Sn4S3Se in Pm by HSE06@PBE => theoretical band gap 1.1 eV; vs experiment: SnS0.75Se0.25 (alloy, orthorhombic, Pnma): smallest direct gap 1.2 eV (film, UV-Vis transmission)
Ti2ZnSi in No. 47 by PBE => theoretical band gap 0.0 eV
ScBiSb2Se3Te3 in No. 6, 2D sheet, 2 layers by HSE06 => theoretical band gap 0.6 eV
Sc2BC2 in No. 139 by PBE => theoretical band gap 0.0 eV
rutile HfO2(0 0 1), 14.6 Å film by HSE06@PBE => theoretical band gap 5.2 eV; vs experiment: bulk HfO2 (phase not stated): band gap 5.9 eV
In2SeS in No. 156 by HSE06 => theoretical band gap 1.3 eV
Y2Sc3AlN6 in C2/m by B3LYP => theoretical band gap 1.7 eV
chalcopyrite ZnSnAs2(1 1 0), 6.2 Å film by optB88-vdW => theoretical band gap 0.3 eV; vs experiment: bulk ZnSnAs2 (chalcopyrite, I-42d): band gap 0.73 eV (at Γ)
BAs in No. 187, 2D sheet, 4 layers by HSE06@PBE => theoretical band gap 1.0 eV; vs experiment: bulk BAs (cubic (zinc blende), F-43m): band gap 1.82 eV (single crystal, 300 K, UV-visible absorption)
Ta2SSe3 in No. 6 by SCAN => theoretical band gap 0.0 eV
InAlPSb(11-20) in No. 156, 6.4 Å film by PBE+D3 => theoretical band gap 0.4 eV
Ge3Si(10-10) in No. 186, 10.3 Å film, hydrogen-capped by HSE06@PBE => theoretical band gap 1.4 eV
hexagonal Y2O3(0001) in No. 164, 11.6 Å film by LDA => theoretical band gap 4.1 eV; vs experiment: bulk Y2O3 (cubic, Ia-3): band gap 5.6 eV
MgPbS2(0 1 0) in No. 59, 11.4 Å film by PBEsol => theoretical band gap 1.5 eV
SiO2(1 0 0) in No. 33, 5.1 Å film by HSE06@PBE => theoretical band gap 7.5 eV; vs experiment: bulk SiO2 (quartz, P3121): band gap 9.0 eV (approximate)
ScAuGe in F-43m, (110) surface, 8.9 Å film by PBE => theoretical band gap 0.0 eV
InAl2P2As in No. 44 by PBEsol => theoretical band gap 1.1 eV
2H-NbS2 in P63/mmc, sheet, 4 layers by r²SCAN => theoretical band gap 0.0 eV; vs experiment: bulk NbS2 (P63/mmc): band gap 0 eV (a metal, no gap)
baddeleyite (ZrO2), (0 0 1) facet, 5.2 Å film by HSE06@PBE => theoretical band gap 5.9 eV; vs experiment: bulk ZrO2 (monoclinic, P21/c): band gap 5.83 eV (direct)
KMgAs(11-20) in No. 186, 6.7 Å film by PBEsol => theoretical band gap 0.7 eV
Ga2PAs in No. 26 by HSE06@PBE => theoretical band gap 1.6 eV; vs experiment: Ga2PAs (alloy, F-43m): band gap 2.0 eV (300 K)
BN in No. 187 by HSE06@PBE => theoretical band gap 5.6 eV; vs experiment: optical gap 6.04 eV (deep-UV cryogenic micro-photoluminescence of the exciton)
rhombohedral GeSe, 2D sheet, 1 layer by rev-vdW-DF2 => theoretical band gap 2.3 eV; vs experiment: GeSe (Pnma): band gap 1.26 eV (nanostructure, 4 layers, diffuse reflectance)
wurtzite SiGe by HSE06 => theoretical band gap 1.0 eV; vs experiment: Si0.5Ge0.5 (alloy, amorphous): optical gap 1.45 eV (film, hydrogenated a-Si,Ge:H, about 50 at.% Ge, glow discharge, Tauc plot)
CdHg2Te3(0 1 0) in No. 44, 6.9 Å film by HSE06+D3(BJ) => theoretical band gap 1.7 eV
Ti2CN in R-3m, (11-20) surface, 7.5 Å film by WC => theoretical band gap 0.0 eV
SnGeBr2I2 in No. 10, 2D sheet, 2 layers by HSE06@PBE => theoretical band gap 2.4 eV
Al2Cu, (101) film, about 10 Å thick by PBE => theoretical band gap 0.0 eV
B1 HfN(1 1 0), 9.6 Å film by LDA => theoretical band gap 0.0 eV; vs experiment: bulk HfN (Fm-3m): band gap 0 eV (a metal, no gap)
Al3InAsSb3 in No. 6 by PBE0 => theoretical band gap 1.6 eV
2H-WSSe, 2D sheet, 2 layers by PBE+D3(BJ) => theoretical band gap 1.0 eV; vs experiment: WSSe (P3m1): optical gap 1.9 eV (film, 1 layer, 0 K, photoluminescence)
Mg2AsCl(11-20) in No. 160, 6.5 Å film by PBEsol => theoretical band gap 0.6 eV